Simulation summary

## wurtzite ZnSe (P63mc), -3% uniaxial strain along [11-20]
hybrid DFT (HSE06) results
calculated band gap E$_{g}$: 2.27 eV
observed: unstrained ZnSe (wurtzite, P63mc): band gap = 2.8 eV (0 K, direct)

## tetragonal NbCo$_{4}$Ge$_{3}$ (I4/mmm)
DFT-PBEsol results
calculated band gap E$_{g}$: 0.00 eV

## MgTiHgGa (Pmmm)
hybrid DFT (HSE06) results
calculated band gap E$_{g}$: 0.00 eV

## rhombohedral Sc$_{4}$Co$_{2}$Cu (R$\bar{3}$m)
DFT-PBEsol results
calculated band gap E$_{g}$: 0.00 eV

## HfNbF6 (Fm-3m), -1% biaxial strain in the (111) plane
DFT-PBEsol results
calculated band gap E$_{g}$: 0.00 eV

## monoclinic HfTiSe$_{4}$ (C2/c)
r²SCAN+D3(BJ) results
remark: doubtful: the cells may differ in a second way, such as a distortion that only some of them made, so their differences needn't come from the stated change
calculated band gap E$_{g}$: 0.18 eV

## trigonal Ga$_{4}$Al$_{2}$As$_{3}$Bi$_{3}$ (P3m1), [11$\bar{2}$0]–[0001] shear strain: +3.6%
DFT (r2SCAN) results
calculated band gap E$_{g}$: 0.00 eV

## triclinic Ag$_{2}$Zn$_{2}$AlGaSe$_{6}$ (P1), -3% strain applied along the [010] axis
r²SCAN+D3(BJ) results
calculated band gap E$_{g}$: 0.85 eV

## monoclinic C$_{6}$H$_{9}$NO$_{4}$S (P2$_{1}$/c), at 2 GPa
evGW0@r²SCAN results
calculated band gap E$_{g}$: 6.27 eV

## rhombohedral Tl$_{3}$AsS$_{3}$ (R3m), (0001) in-plane biaxial strain of -1.6%
GW (G0W0 from PBE) results
calculated band gap E$_{g}$: 1.28 eV

## tetragonal Ba$_{4}$CdO$_{5}$ (I4/m)
hybrid DFT (HSE06) results
calculated band gap E$_{g}$: 3.48 eV

## monoclinic SnPt$_{3}$S$_{8}$ (C2/m), (100) in-plane biaxial strain of -1.2%
hybrid DFT (HSE06) results
calculated band gap E$_{g}$: 1.64 eV

## CaLiGe (P63/mmc), on the lattice of CaZnGe
DFT (LDA) results
calculated band gap E$_{g}$: 0.00 eV

## Ba2CdN2 (I4/mmm), +1% uniaxial strain along [110], other dimensions held
GLLB-SC results
calculated band gap E$_{g}$: 1.61 eV

## triclinic C$_{16}$H$_{11}$ClO (P1)
r²SCAN+rVV10 results
calculated band gap E$_{g}$: 2.37 eV

## Na2CuF4 (P21/c), +2.4% biaxial strain in the (010) plane, other dimensions held
DFT (r2SCAN) results
calculated band gap E$_{g}$: 1.67 eV

## hexagonal CrWB$_{4}$ (P6/mmm)
HSEsol results
calculated band gap E$_{g}$: 0.00 eV

## orthorhombic NiRuCu$_{3}$ (Imm2)
hybrid DFT (HSE06) results
calculated band gap E$_{g}$: 0.00 eV

## tetragonal V$_{3}$Co$_{2}$Pt (P4/mmm)
hybrid DFT (HSE06) results
calculated band gap E$_{g}$: 0.00 eV

## MnGe2O5 (P-1), on the lattice of HgGe2O5
evGW0@r²SCAN results
calculated band gap E$_{g}$: 3.62 eV

## hexagonal Sc$_{2}$Co$_{3}$Ir$_{3}$B$_{4}$ (P6/mmm), [1$\bar{1}$00]–[0001] shear strain: +3.38%
DFT-PBEsol results
calculated band gap E$_{g}$: 0.00 eV

## trigonal BaZnBiH (P3m1)
hybrid DFT (HSE06) results
calculated band gap E$_{g}$: 1.14 eV

## monoclinic In$_{6}$S$_{2}$Se$_{2}$Te$_{5}$ (C2/m)
rev-vdW-DF2 results
calculated band gap E$_{g}$: 0.00 eV

## Cs2GeCl2At2 (I4/mmm), on the lattice of Cs2SnCl2At2
TASK results
calculated band gap E$_{g}$: 2.29 eV

## monoclinic RuO$_{4}$ (C2/c), (001) in-plane biaxial strain of +1%
GW (G0W0 from PBEsol) results
calculated band gap E$_{g}$: 4.81 eV

## trigonal CaAg$_{2}$S$_{2}$ (P$\bar{3}$m1)
r²SCAN+rVV10 results
calculated band gap E$_{g}$: 1.24 eV

## C4H9Cl2F3O3PTeSb (P21/c)
HISS+SOC results
calculated band gap E$_{g}$: 4.24 eV

## hexagonal InGaS$_{3}$ (P6$_{1}$), -3% strain applied along the [0001] axis
HSE12s results
calculated band gap E$_{g}$: 3.33 eV
observed: unstrained InGaS3 (P61): band gap = 2.73 eV (imaging spectroscopic ellipsometry)

## HP1-SiS$_{2}$, [010]–[100] shear strain: +2.4%
GW (G0W0 from r²SCAN) results
calculated band gap E$_{g}$: 5.03 eV

## γ′-AlCo$_{3}$
hybrid DFT (HSE06) results
calculated band gap E$_{g}$: 0.00 eV

## orthorhombic TaAu$_{3}$ (Pmmn), lattice parameters set to ZrAu$_{3}$ values
hybrid DFT (HSE06) results
calculated band gap E$_{g}$: 0.00 eV

## Rb2MnI6 (Fm-3m)
hybrid DFT (HSE06) results
calculated band gap E$_{g}$: 0.00 eV